CuVO$_{4}$ [Imma, #74] | r2SCAN+U+rVV10 | energy of formation: -1.50 eV/atom
NaCr$_{3}$O$_{8}$ [C2/m, #12] | r2SCAN+U | volume: 13.1 Å³/atom
Ir3Te8 [R-3] | r2SCAN | net moment: 0.00 μB/atom
SrZnCo(PO$_{4}$)$_{2}$ [P-1, #2] | r2SCAN+U | volume: 11.9 Å³/atom
Ti$_{2}$GaC MAX phase | isotropic Eliashberg theory in r2SCAN | superconducting temperature by isotropic Eliashberg theory: 0.0 K
Cd2ZnTe3 [Cc] | r2SCAN+rVV10 | lattice thermal conductivity in its best direction at 300 K by the Boltzmann equation in r2SCAN: 4.24 W/(m K)
AuAsS [P2$_{1}$, #4] | r2SCAN+rVV10 | net moment: 0.00 μB/atom
VAu$_{4}$ [I4/m, #87] | r2SCAN | volume: 17.0 Å³/atom
RbPrO$_{2}$ [R-3m, #166] | r2SCANh (remark: 4f levels left out) | calculated least direct gap: 4.61 eV | calculated band gap with spin-orbit coupling: 4.54 eV
Ba$_{3}$Ge$_{2}$N$_{2}$ [P2$_{1}$/m, #11] | r2SCAN, from the optical spectrum | plasma energy of the free electrons: 1.96 eV
Ra4Zr3TiO12 [P4/mmm] | r2SCAN | calculated band gap: 2.19 eV
Pd2HfIn [Fm-3m], (111) surface | LDA | work function: 4.86 eV
Mg$_{4}$Te$_{3}$Se [P-4m2, #115] | an independent-particle absorption spectrum (r2SCAN, shifted to G0W0's gap) | calculated height of the onset of absorption above the band gap: 0.06 eV | birefringence at 589 nm: 0.011 | refractive index at 589 nm: 2.20
Hf$_{5}$Al$_{3}$C [P6$_{3}$/mcm, #193] | r2SCAN | density: 10.09 g/cm³ | energy above competing phases: 71 meV/atom | cohesive energy: 6.10 eV/atom | states at Fermi level: 0.67 per eV per atom
TiGeSi [Cmcm, #63] | r2SCAN, with independent particles | film's extinction coefficient k at 365 nm: 3.07 | film's refractive index n at 365 nm: 3.66
Ca$_{3}$MoO$_{6}$ [Cmc2$_{1}$, #36] | r2SCAN | electronic permittivity: 3.31 | lowest optical vibration at Γ: 65 cm⁻¹ | highest vibration at Γ, with the longitudinal shift: 909 cm⁻¹ | lowest polar vibration: 77 cm⁻¹ | static birefringence: 0.469
Cd$_{3}$ZnSe$_{4}$ [P-43m, #215] | Meep, on r2SCAN+rVV10 with the gap of HSE06 | efficiency of a flat lens's zone at 532 nm: 28.8 %
K$_{2}$SrP$_{4}$O$_{12}$ [I-4, #82] | r2SCAN | volume: 14.8 Å³/atom; vs measured: volume 14.83 Å³/atom (diffraction)
RbCu$_{2}$TaTe$_{4}$ [Ama2, #40] | r2SCAN+rVV10 | density: 6.08 g/cm³ | energy above competing phases: -5 meV/atom | cohesive energy: 3.96 eV/atom
Sc2MgO [P63/mmc] | r2SCAN | shear modulus: 46 GPa | Young's modulus: 117 GPa
In$_{3}$AlN$_{4}$ [Cm, #8] | r2SCAN+rVV10 | bulk modulus: 157 GPa
LiBeAs [P4/nmm, #129] | rev-vdW-DF2 | volume: 14.3 Å³/atom; vs measured: volume 14.57 Å³/atom (diffraction)
NaCrP$_{2}$O$_{7}$ [C2, #5] | r2SCAN+U | density: 3.48 g/cm³ | energy above competing phases: 28 meV/atom
FeNi5P [P4/mmm] | r2SCAN | net moment: 0.00 μB/atom
Ca$_{2}$HfO$_{4}$ [P4$_{2}$/ncm, #138] | r2SCAN | net moment: 0.00 μB/atom
Zr$_{3}$SiO$_{8}$ [I-42m, #121], (103) surface plane | LDA | surface energy: 1.72 J/m2
TlBrCl [Fmm2] | HSEsol | calculated least direct gap: 3.55 eV | calculated band gap with spin-orbit coupling: 2.98 eV | density: 5.00 g/cm³ | energy above competing phases: 11 meV/atom
Ti$_{2}$NiSi$_{2}$ [C2/m, #12] | r2SCAN | energy of formation: -0.81 eV/atom
YCu$_{4}$Al$_{2}$ [I4/mmm, #139] | r2SCAN | net moment: 0.00 μB/atom
CaBiO$_{3}$ [R3, #146] | strained cells' levels (r2SCAN, without spin-orbit coupling) | electrons' deformation potential: 3.6 eV
Hf$_{6}$N [P-31m, #162] | r2SCAN | volume: 19.6 Å³/atom
Ce$_{2}$Fe$_{12}$P$_{7}$ [P-6, #174] | r2SCAN (remark: the magnetic order is undecided) | largest atomic moment: 2.47 μB | magnetisation: 0.01 T | size of the spin polarisation at Fermi level: 47 %